Computed values

| Compound | Space group | measured | Method | Result |
|---|---|---|---|---|
| CeCo4B4-type YRh4B4 | - | - | r2SCAN | elastic stiffness constant C11 436 GPa; elastic stiffness constant C12 145 GPa; elastic stiffness constant C13 152 GPa; elastic stiffness constant C33 420 GPa; elastic stiffness constant C44 73.8 GPa; elastic stiffness constant C66 98.5 GPa |
| Rh6CuGa5 | Cmmm | - | r2SCAN | elastic stiffness constant C11 342 GPa; elastic stiffness constant C12 137 GPa; elastic stiffness constant C13 166 GPa; elastic stiffness constant C22 340 GPa; elastic stiffness constant C23 162 GPa; elastic stiffness constant C33 312 GPa |
| Sc9Te2 | Cmc21, No. 36 | - | r2SCAN | elastic stiffness constant C11 93.4 GPa; elastic stiffness constant C12 47.2 GPa; elastic stiffness constant C13 52.2 GPa; elastic stiffness constant C22 100 GPa; elastic stiffness constant C23 38.0 GPa; elastic stiffness constant C33 115 GPa |
| orthorhombic MnAl6 | - | - | r2SCAN | elastic stiffness constant C11 227 GPa; elastic stiffness constant C12 28.5 GPa; elastic stiffness constant C13 38.0 GPa; elastic stiffness constant C22 183 GPa; elastic stiffness constant C23 61.6 GPa; elastic stiffness constant C33 157 GPa |
| URu2Si2 | I4/mmm | C11 268 GPa (4.2 K, ultrasonic sound velocity), C13 112.8 GPa (20 K, resonant ultrasound spectroscopy), C33 313 GPa (ThCr2Si2-type body-centered tetragonal, ultrasonic sound velocity), C44 97.2 GPa (4.2 K, ultrasonic sound velocity), C66 140.6 GPa (20 K, resonant ultrasound spectroscopy) | r2SCAN | elastic stiffness constant C11 277 GPa; elastic stiffness constant C12 154 GPa; elastic stiffness constant C13 92.7 GPa; elastic stiffness constant C33 286 GPa; elastic stiffness constant C44 87.1 GPa; elastic stiffness constant C66 137 GPa |
| Ca(BC4N4)2·3H2O | P-1 | - | r²SCAN+rVV10 | elastic stiffness constant C24 -5.7 GPa; elastic stiffness constant C25 -0.5 GPa; elastic stiffness constant C26 -0.7 GPa; elastic stiffness constant C34 -3.1 GPa; elastic stiffness constant C35 1.1 GPa; elastic stiffness constant C36 -1.2 GPa |
| Ba2CaAl2As4 | C2/m, No. 12 | - | r²SCAN+rVV10 | elastic stiffness constant C46 2.9 GPa |
| C20H36I2N4NiO2 | P-1, No. 2 | - | r²SCAN+rVV10 | elastic stiffness constant C45 0.1 GPa; elastic stiffness constant C46 1.1 GPa; elastic stiffness constant C56 0.1 GPa |